ErHg (Pm-3m): calculated and measured properties

Volume: calculated: DFT (r2SCAN) 24.39 Å³/atom; DFT-PBE 25.12 Å³/atom | measured: 24.21 Å³/atom (diffraction)